WSSe (space group P$\bar{3}$m1) / PBE+D3(BJ) / calculated lowest direct band-gap energy E$_{dir}$: 1.716 eV [measured: WSSe (alloy, P63/mmc): optical gap 1.77 eV (1 layer, micro-photoluminescence peak)]
NiFe (space group P$\bar{6}$m2), (11$\bar{2}$0) surface, 8.6 Å film / r2SCAN (remark: doubtful) / electronic DOS in a window of about ±0.2 eV centered on the Fermi energy: 0.685 states/eV per atom / spin polarization P close to the Fermi level: -50.66 %
tungstic oxide (WO$_3$) (space group P4/nmm), Ta$_{W}$, under -1% of biaxial strain in the (001) plane, 1 in 8 / PBE (remark: doubtful: it includes the strain energy of another functional's geometry) / substitution energy E$_{sub}$: -0.4 eV
ordered Cd$_{0.5}$Zn$_{0.5}$Te$_{0.75}$Se$_{0.25}$ (space group R3m) / LDA / crystal density: 5.942 g/cc / mean distance to the closest neighbouring atom: 2.603 Å / a-axis lattice constant: 4.323 Å / lattice parameter c: 42.33 Å / average nearest-neighbor distance around Te (CN = 4): 2.679 Å / average nearest-neighbor distance around Se (CN = 4): 2.572 Å
ordered SnS$_{0.5}$Se$_{0.5}$ (space group P2$_1$/m), two-dimensional crystal, 2 layers / rev-vdW-DF2 / mean distance to the closest neighbouring atom: 2.695 Å / thickness d from the bottommost to the topmost atom: 19.97 Å / mean spacing of neighbouring layers: 11.48 Å
indium(III) antimonide (InSb) (space group Cmcm), Sn$_{In}$ (next to 6 Sb), 1 in 12 / WC / electronic DOS in a window of about ±0.4 eV centered on the Fermi energy: 0.412 states/eV per atom
SbBr3 (space group C2/m), sheet, 2 layers / optB88-vdW / calculated band gap E$_g$: 2.3 eV
FeB-type TiSi (space group Pnma), neutral Ti vacancy, 32-atom cell, Ti-rich / PBEsol / E$_{form}$: 3.5 eV